DFT results

r2SCAN gives the Na_{Cu} defect in stannite Cu2CdSnTe4 (1 out of 8) (remark: doubtful: the k-mesh, or the interpolation on it, may be too coarse) a cell length a of 6.338 Å and a c-axis lattice parameter of 12.39 Å.

PBEsol predicts that Hg6SeTe5 (Pm, monoclinic) has a cell length a of 7.889 Å, a b of 4.565 Å and a c-axis lattice parameter of 11.16 Å.

r2SCAN predicts that ZnWF6 (R-3, rhombohedral) has a cell length a of 5.010 Å and a c-axis lattice parameter of 14.23 Å.

HSE06 gives LiZnPO4 (I-4) a cell length a of 4.741 Å, a c-axis lattice parameter of 7.458 Å, a ρ_calc of 3.314 g/cc, an average nearest-neighbor distance of 1.665 Å and a shortest interatomic distance of 1.536 Å.

HSE06+D3 predicts that CuC4N2H4Cl2 (C2/m) has a cell length a of 11.97 Å, a b of 6.832 Å, a c-axis lattice parameter of 3.743 Å, a ρ_calc of 2.345 g/cc, an average nearest-neighbor distance of 1.377 Å and an interaxial angle β in the conventional cell of 96.95 degrees. As measured, it has a = 11.971, b = 6.849, c = 3.701 Å (single crystal, single-crystal X-ray diffraction, on the paper's own axes).

r2SCAN predicts that Ba2Sc2Sb2P (I4/mmm, tetragonal) has a cell length a of 4.981 Å and a c-axis lattice parameter of 17.73 Å.

HSE06 gives the Zn_{Li} defect (site 1 of 2) in hexagonal LiO (1 out of 36) a cell length a of 3.120 Å, a c-axis lattice parameter of 7.702 Å, an average distance from the dopant site to its 6 nearest neighbors of 2.132 Å and a change in cell volume per atom of 1.353 %.

r2SCAN predicts that ordered Ga0.8Al0.2As0.8Sb0.2 (R3m, rhombohedral) has a cell length a of 4.077 Å and a c-axis lattice parameter of 49.93 Å.

r2SCAN gives Hf4CN2 (P1, triclinic) a cell length a of 6.193 Å, a b of 6.226 Å, a c-axis lattice parameter of 6.409 Å, a ρ_calc of 13.20 g/cc, an average nearest-neighbor distance of 2.231 Å and a mean nearest-neighbour (NN) distance of hafnium for a coordination number of 4 of 2.262 Å.

r2SCAN predicts that O substituting for F in BaRhF6 (R-3m) (5.56% O) has a cell length a of 7.486 Å, a c-axis lattice parameter of 7.221 Å, an average distance from the dopant site to its nearest neighbor of 1.736 Å and a change in cell volume per atom of 0.652 %.

r2SCAN gives LaCoSb2 (P4/nmm, tetragonal) a cell length a of 4.429 Å, a c-axis lattice parameter of 10.08 Å, a ρ_calc of 7.409 g/cc, an average nearest-neighbor distance of 2.875 Å and a shortest interatomic distance of 2.550 Å.

r2SCAN gives CaScPt2Al (I-4m2, tetragonal) a cell length a of 4.188 Å, a c-axis lattice parameter of 11.64 Å, a ρ_calc of 8.171 g/cc, an average nearest-neighbor distance of 2.747 Å and a shortest interatomic distance of 2.622 Å.

r2SCAN predicts that La substituting for Ca in CaPdCuZn (R3m) (1 in 8) has a cell length a of 4.298 Å, a c-axis lattice parameter of 14.64 Å, an average distance from the dopant site to its 14 nearest neighbors of 3.278 Å and a change in cell volume per atom of 0.204 %.

r2SCAN predicts that the Lu_{Te} defect (4-fold site) in Ga2Te5 (I4/m, tetragonal) (1 out of 20) has a cell length a of 8.035 Å, a c-axis lattice parameter of 6.912 Å, an average distance from the dopant site to its 4 nearest neighbors of 3.107 Å and a change in cell volume per atom of -2.701 %.

r2SCAN predicts that Au substituting for Pd in WPd12 (Im-3) (1 in 24) has a cell length a of 7.401 Å, an average distance from the dopant site to its 11 nearest neighbors of 2.786 Å and a change in cell volume per atom of 0.671 %.

r2SCAN gives the Al_{Cd} defect (next to 2 Se and 2 Te) in MgCd2SeTe2 (Imm2, orthorhombic) (1 out of 10) a cell length a of 4.498 Å, a b of 4.558 Å, a c-axis lattice parameter of 18.86 Å, an average distance from the dopant site to its 4 nearest neighbors of 2.563 Å and a change in cell volume per atom of -0.161 %.

r2SCAN predicts that C substituting for O in La2ZnO2 (I4/mmm) (1 in 10) has a cell length a of 4.182 Å, a c-axis lattice parameter of 12.82 Å, an average distance from the dopant site to its 4 nearest neighbors of 2.378 Å and a change in cell volume per atom of 2.025 %.

HSE06 gives SrCu2O2 (I4_1/amd, tetragonal) a cell length a of 5.499 Å and a c-axis lattice parameter of 9.791 Å. As measured, it has a = 5.469, c = 9.826 Å (powder).

r2SCAN predicts that ScIn2GaN4 (R3m) has a cell length a of 3.202 Å and a c-axis lattice parameter of 31.07 Å.

r2SCAN predicts that Bi substituting for Ta in TaSi4C5 (P3m1) (1 in 4) has a cell length a of 3.128 Å, a c-axis lattice parameter of 13.35 Å, an average distance from the dopant site to its 4 nearest neighbors of 2.396 Å and a change in cell volume per atom of 1.770 %.

r2SCAN predicts that Sn substituting for Ge in Zr4Co7Ge6 (Im-3m) (1 in 12) has a cell length a of 7.864 Å, an average distance from the dopant site to its 5 nearest neighbors of 2.555 Å and a change in cell volume per atom of 1.474 %.

r2SCAN gives Co substituting for Li (8-fold site) in Li9NS3 (Pm-3m) (1 in 36) a cell length a of 5.484 Å, an average distance from the dopant site to its nearest neighbor of 1.895 Å and a change in cell volume per atom of 0.006 %.

r2SCAN predicts that Al substituting for In (site 2 of 2) in ZrPt12In3 (P4/mmm) (1 in 6) has a cell length a of 4.008 Å, a c-axis lattice parameter of 15.96 Å, an average distance from the dopant site to its 12 nearest neighbors of 2.793 Å and a change in cell volume per atom of -1.068 %.

r2SCAN predicts that the Ge_{Sn} defect in CdSnO3 (Pnma, orthorhombic) (1 out of 8) has a cell length a of 5.565 Å, a b of 7.851 Å, a c-axis lattice parameter of 5.444 Å, an average distance from the dopant site to its 6 nearest neighbors of 1.943 Å and a change in cell volume per atom of -1.862 %.